DFT results

In3GaAs3Sb (P1), neutral As interstitial, 32-atom cell / DFT-PBEsol / calculated gap between filled and empty levels 0.000 eV
tetragonal Nb7Ru(100) slab (I4/mmm, no. 139), 6.9 Å thick film / DFT-HSE06 / work function 4.65 eV
Ag2ZnSnS4 (I-42m), Si substituting for Sn, 1 in 4 / SOGGA / calculated widest gap near the Fermi level 0.456 eV / calculated gap between filled and empty levels 0.456 eV
tetragonal Pt8Au (I4/mmm, no. 139), neutral antisite gold on the platinum sublattice (Au_Pt) (next to 2 Au and 10 Pt), supercell of 27 atoms / TASK / density of states within about 0.4 eV of the Fermi level 1.309 states/eV per atom
CdIrAlSn (Cmc21) / vdW-DF-C09 (remark: doubtful: it includes the strain energy of another functional's geometry) / energy of mixing from CdIrSn2 and CdIrAl2 in the Cmcm structure -5.346 meV/atom
rhombohedral MgZnGa4O8 (R3m, no. 160), neutral missing gallium atom (v_Ga) (6-fold site), supercell of 56 atoms / TASK / net spin moment of the cell 2.999 μB / largest spin moment on one atom 0.602 μB
VMo2NbS8 (Cm), neutral V-on-Mo antisite (site 1 of 2), 24-atom cell / TASK / density of states within about 0.4 eV of the Fermi level 0.354 states/eV per atom / spin polarisation near the Fermi level -19.58 % / net spin moment of the cell 3.125 μB / largest spin moment on one atom 1.212 μB
cubic perovskite BaZrO3, scandium substituting for barium (Sc_Ba), 1 of 8 replaced / BEEF-vdW (remark: doubtful: the moment doesn't fit the electron count, so bands are partly filled on this k-mesh) / calculated widest gap near the Fermi level 3.449 eV / calculated gap between filled and empty levels 0.000 eV [experimental value: undoped BaZrO3 (cubic perovskite, Pm-3m): band gap 4.74 eV (UV-visible transmittance)]
stannite-type Cu2ZnSnS4, chromium substituting for zinc (Cr_Zn), 1 of 5 replaced / r2SCAN+rVV10 / net spin moment of the cell 4 μB / largest spin moment on one atom 3.411 μB
hexagonal HfMo2N3(10-10) slab (P6_322, no. 182), 13.0 Å thick film / DFT-HSE06 (remark: doubtful: it includes the strain energy of another functional's geometry) / surface energy 2.45 J/m²
Ti2ZnSn (P4/mmm), Sb substituting for Sn, 1 in 8 / DFT-PBEsol / density of states within about 0.4 eV of the Fermi level 0.779 states/eV per atom
hexagonal CaFe2Ni3 (P6/mmm, no. 191), neutral native calcium interstitial (Ca_i), supercell size: 36 atoms, reference: pure elements / DFT-r2SCAN / defect formation energy 1.23 eV